Computed values

| crystal | space group | system | theory | remark | result | experiment |
|---|---|---|---|---|---|---|
| Ba2SrSnO | P4/mmm | - | DFT (PBEsol) | - | formation energy from the elements -1.52 eV/atom | - |
| β-W | - | under uniaxial strain of +1% in the [110] direction, other dimensions fixed | optB88-vdW | - | electronic density of states near the Fermi level (within about 0.2 eV) 0.322 states/eV per atom | - |
| orthorhombic AuAg | Pmma | - | BEEF-vdW | - | formation energy from the elements -0.06 eV/atom | Ag0.5Au0.5 (alloy, Fm-3m): formation enthalpy -0.95 kcal/mol (solid solution) |
| monoclinic ZrTiN<sub>2</sub> | C2/m | - | WC | - | electronic density of states near the Fermi level (within about 0.4 eV) 0.397 states/eV per atom | - |
| trigonal Mg<sub>2</sub>Ga<sub>2</sub>S<sub>3</sub>Te<sub>2</sub> | P-3m1 | - | MACE-MPA-0+D3(BJ) (machine-learned potential) | - | formation energy from the elements -0.95 eV/atom | - |
| orthorhombic Al<sub>4</sub>CO<sub>4</sub> | Cmc2<sub>1</sub> | +0.5% equibiaxial strain in (001) | r²SCAN+D3(BJ)-ATM | - | calculated minimum vertical band gap 4.477 eV | - |
| orthorhombic BaSeBr | Immm | - | DFT (r2SCAN) | without LO-TO splitting | top zone-centre optical mode 274 cm⁻¹ | - |
| MgPb2SnS4 | P2/m | - | BLYP | - | calculated band gap 0.30 eV | - |
| half-Heusler TiIrSb | F-43m | - | PET-OMAD-S+D3(BJ) (machine-learned potential) | without LO-TO splitting | top zone-centre optical mode 235 cm⁻¹ | - |
| orthorhombic BeZn<sub>4</sub>Se<sub>3</sub>Te<sub>2</sub> | Imm2 | under uniaxial strain of -1.5% in the [010] direction, other dimensions fixed | PET-OMat-S (machine-learned potential) | - | strain energy 1.694 meV atom⁻¹; tension-positive uniaxial stress -1.494 GPa | - |
| tetragonal MgCu<sub>4</sub>P<sub>2</sub> | P4<sub>2</sub>/mnm | -1.6% equibiaxial strain in (001) | DFT (r2SCAN) | - | lattice parameter along the a axis 7.004 Å; cell parameter along the c axis 3.803 Å; D<sub>calc</sub> 6.061 g/cm^3; nearest-neighbor distance averaged over all atoms 2.327 Å; shortest Mg–neighbor distance in the first coordination shell 2.676 Å; longest Mg bond length in the first coordination shell 3.184 Å | - |
| tetragonal NaLaSnO<sub>4</sub> | P4/nmm | - | DFT (PBEsol) | - | harmonic mean of the directional hole effective masses 4.276 m₀; shear modulus (VRH average) 35.69 GPa; Hill-averaged Young's modulus 96.38 GPa; elastic stiffness c11 167.4 GPa; elastic stiffness c12 59.38 GPa | - |
| cubic HfIn<sub>3</sub>N<sub>4</sub> | Pm-3m | +1.6% equibiaxial strain in (110) | rVV10 | - | electronic density of states near the Fermi level (within about 0.2 eV) 0.276 states/eV per atom; strain energy 4.982 meV atom⁻¹; avg. in-plane stress (+ = tension) 3.891 GPa | - |
| triclinic TaMoW<sub>8</sub> | P-1 | - | rev-vdW-DF2 | doubtful: it includes the strain energy of another functional's geometry | formation energy from the elements -0.05 eV/atom | - |
| hexagonal WSSe | P-6m2 | +3.6% shear deformation between [1-100] and [0001] | r²SCAN+D3(BJ) | - | lowest Γ-point phonon frequency excluding acoustic modes (imaginary reported as negative) 21.17 cm⁻¹ | - |
| monoclinic V<sub>2</sub>WO<sub>8</sub> | Cm | - | hybrid DFT (HSE06) | - | calculated minimum vertical band gap 3.000 eV | - |
| Ni2PtAg3Bi6 | R-3 | -1% biaxial strain in the (0001) plane | DFT (r2SCAN) | without LO-TO splitting | top zone-centre optical mode 165 cm⁻¹ | - |
| tetragonal Zn<sub>5</sub>SSe<sub>2</sub>Te<sub>2</sub> | I4mm | - | DFT (PBEsol) | - | electronic density of states near the Fermi level (within about 0.2 eV) 0.165 states/eV per atom | - |
| cubic K<sub>3</sub>SeH | Pm-3m | - | WC | - | cell volume per atom 26.4 A^3/atom | - |
| orthorhombic ZrMn<sub>2</sub>Co<sub>2</sub>Cu | Imm2 | - | AM05 | not the ground state; doubtful: it includes the strain energy of another functional's geometry | formation energy from the elements -0.07 eV/atom | - |
| monoclinic Pb<sub>2</sub>O<sub>3</sub> | P2<sub>1</sub>/c | - | DFT (PBEsol) | doubtful | static dielectric constant ε<sub>0</sub> 29.6 | static permittivity 15 (powder, 300 K, dielectric measurement) |
| tetragonal K<sub>2</sub>ScF<sub>5</sub> | P4/mmm | - | optB88-vdW | - | conduction-band effective mass 0.63 m₀ | - |
| orthorhombic AlGaP<sub>2</sub> | Pmn2<sub>1</sub> | - | LAK | - | cell volume per atom 20.9 A^3/atom | - |
| gamma-PbGe<sub>4</sub>O<sub>9</sub> | - | - | MACE-MPA-0 (machine-learned potential) | - | lowest Γ-point phonon frequency excluding acoustic modes (imaginary reported as negative) 51.59 cm⁻¹ | - |
| orthorhombic WRuAg<sub>2</sub> | Ama2 | - | mTASK | - | calculated band gap 0.00 eV | - |
| monoclinic LaLuNSeF | C2/m | - | DFT (PBEsol) | - | θ<sub>D</sub> from elastic constants 255.9 K | - |
| orthorhombic GaIn<sub>4</sub>P<sub>2</sub>As<sub>3</sub> | Imm2 | +3% equibiaxial strain in (001) | DFT (r2SCAN) | - | longest Ga bond length in the first coordination shell 2.522 Å; out-of-plane strain normal to (001) -3.200 % | - |
| cubic Ba<sub>2</sub>AlNbO<sub>6</sub> | Fm-3m | - | MACE-MPA-0 (machine-learned potential) | without LO-TO splitting | top zone-centre optical mode 731 cm⁻¹ | - |
| trigonal KNaTeBr<sub>6</sub> | P312 | uniaxial strain ε = +0.5% along [11-20] | hybrid DFT (HSE06) | - | calculated minimum vertical band gap 3.310 eV | - |
| CaCuTeF | P4/nmm | +1.5% biaxial strain in the (001) plane | SevenNet-0 (machine-learned potential) | - | cell volume per atom 19.5 A^3/atom | - |
| monoclinic Ge<sub>5</sub>Si<sub>3</sub> | Cm | - | hybrid DFT (HSE06) | - | formation energy from the elements 0.02 eV/atom | - |
| cubic MgLiCuZn | F-43m | - | hybrid DFT (HSE06) | - | lowest Γ-point phonon frequency excluding acoustic modes (imaginary reported as negative) 90.80 cm⁻¹ | - |